{"compound": "SbAs", "space_group": "R3m", "method": "B3LYP", "remark": "it relaxed far from the starting structure", "cell volume per atom [Å^3/atom]": 62.8, "expt.": "SbAs (R-3m): volume = 25.35 Å³/atom (diffraction)"}
{"compound": "MnP-type chromium arsenide", "method": "r²SCAN+D4", "aggregate shear modulus [GPa]": 69.6, "polycrystalline Young's modulus E [GPa]": 172, "ν (polycrystalline)": 0.233, "stiffness matrix element C11 [GPa]": 188, "stiffness matrix element C12 [GPa]": 74.1, "stiffness matrix element C13 [GPa]": 73.4}
{"compound": "monoclinic sodium nickel oxide", "method": "HSE06+D3", "cell volume per atom [Å^3/atom]": 9.4, "expt.": "volume = 9.98 Å³/atom (diffraction)"}
{"compound": "Heusler SnTiRu2", "method": "revPBE+D3", "unit cell dimension a [Å]": 6.198}
{"compound": "scacchite (manganese(II) chloride)", "method": "r²SCAN0", "theoretical minimum direct band gap [eV]": 6.52}
{"compound": "CaCl2-type calcium bromide", "space_group": "Pnnm", "method": "PBE+D3", "cell volume per atom [Å^3/atom]": 32.0, "expt.": "volume = 32.74 Å³/atom (diffraction)"}
{"compound": "rhombohedral antimony triiodide", "space_group": "R-3", "method": "HSE06", "theoretical band gap [eV]": 3.05, "expt.": "band gap = 2.1 eV (single crystal, 295 K, optical absorption)"}
{"compound": "cubic Y2O3", "space_group": "Ia-3", "method": "r²SCAN+D3", "cell volume per atom [Å^3/atom]": 14.8, "expt.": "volume = 14.89 Å³/atom (diffraction)"}
{"compound": "Ba4Ga4SnSe12", "space_group": "P-421c", "method": "vdW-DF2", "cell volume per atom [Å^3/atom]": 32.4, "expt.": "volume = 28.69 Å³/atom (153 K, diffraction)"}
{"compound": "Y3Fe5O12", "space_group": "Ia-3d", "method": "r²SCAN+rVV10", "cohesive energy [eV per atom]": 6.19}
{"compound": "spinel V2MnO4", "method": "PBE", "local spin moment on Mn [Bohr magnetons]": 3.70, "local spin moment on V [Bohr magnetons]": 1.39, "expt.": "ordered moment = 4.2 μB (for Mn, roughly, at 5 K, by neutron diffraction, on a powder), ordered moment = 1.3 μB (for V, roughly, at 5 K, by neutron diffraction, on a powder)"}
{"compound": "defect chalcopyrite HgIn2Te4", "space_group": "I-4", "method": "vdW-DF-cx", "cell volume per atom [Å^3/atom]": 34.6, "expt.": "volume = 33.81 Å³/atom (diffraction)"}
{"compound": "Bi2CdS4", "space_group": "C2/m", "system": "on the r2SCAN+rVV10 structure", "method": "G0W0 and the Wannier-Mott model, for the lowest exciton, which may be dark or indirect", "remark": "estimated for the indirect exciton, with the direct one at 2.15 eV, and with the binding by the Wannier–Mott model", "theoretical Eg^opt [eV]": 1.99}
{"compound": "(NH4)6Sb4(SO4)3F12", "space_group": "P3", "method": "B3LYP", "remark": "it relaxed far from the starting structure; of the electrons alone, at long wavelengths", "refractive index n": 1.52, "refractive index anisotropy (Δn)": 0.0100}
{"compound": "NaCl-type potassium iodide", "method": "LDA", "speed of sound for longitudinal waves [km s⁻¹]": 2.73, "transverse acoustic velocity [km s⁻¹]": 1.45, "Debye temperature TD [K]": 132, "expt.": "longitudinal speed of sound = 2.496 km/s (NaCl structure, polycrystal, derived from elastic constants and density, VRH average), transverse speed of sound = 1.387 km/s (rock salt, single crystal, 298 K, Hill average of single-crystal constants, ultrasonic pulse), Debye temperature = 132 K (limit as T approaches 0 K)"}
{"compound": "cubic perovskite thallium manganese chloride", "space_group": "Pm-3m", "method": "optB88-vdW", "ΔEf [eV per atom]": -1.30}